| Formula | Space group | Case | measured | Theory | Volume per atom [Å^3/atom] |
|---|---|---|---|---|---|
| Fe2 Ni1 Pt1 | Pmmm, orthorhombic | +3% biaxial strain in the (010) plane | - | DFT (PBEsol) | 12 |
| La1 Mg4 Si3 | P4/mmm, tetragonal | - | - | DFT (PBEsol) | 21 |
| O4 Ta1 Ti1 | R-3m, rhombohedral | - | - | DFT (PBE) | 10 |
| Al2 N3 Sc1 | Cm, monoclinic | +2.4% uniaxial strain along [100] | - | DFT (PBE) | 12 |
| ordered Ge0.875Sn0.125 | Amm2, orthorhombic | - | - | SevenNet-l3i5 (machine-learned potential) | 25 |
| Lu1 O3 Y1 | R32, rhombohedral | -2% biaxial strain in the (11-20) plane | - | DFT (PBE) | 14 |
| ordered Hg0.25Zn0.75Te | P3m1, trigonal | +3% biaxial strain in the (11-20) plane | - | Stillinger-Weber (force field) | 30 |
| Cd1 Pb1 Se1 Te1 | R3m, rhombohedral | - | - | DFT-LDA | 27 |
| cubic lead hafnium oxide | - | - | PbHfO3 (Pbam): volume = 14.10 Å³/atom (100 K, diffraction) | DFT (PBEsol) | 14 |
| Al1 B3 N4 | Pmm2, orthorhombic | - | - | DFT-LDA | 10 |
| Cl2 Eu1 O2 Sn1 | P4mm, tetragonal | - | - | DFT (PBEsol) | 17 |
| Ge1 Pb3 Sn1 | Cm, monoclinic | - | - | DFT (PBEsol) | 36 |
| IrSn2 | Fm-3m | at 1 GPa | IrSn2 (Fm-3m) at ambient pressure: volume = 21.22 Å³/atom (diffraction) | DFT (PBE) | 22 |
| GeSiCSn | Pmm2 | at 3 GPa | - | PET-OMAD-S (machine-learned potential) | 18 |
| Hf1 O6 Sn1 Sr2 | I4/m, tetragonal | -3% biaxial strain in the (001) plane | - | PET-OMat-S (machine-learned potential) | 13 |
| C1 Ge1 Sn2 | P-4m2, tetragonal | - | - | DFT (PBEsol) | 22 |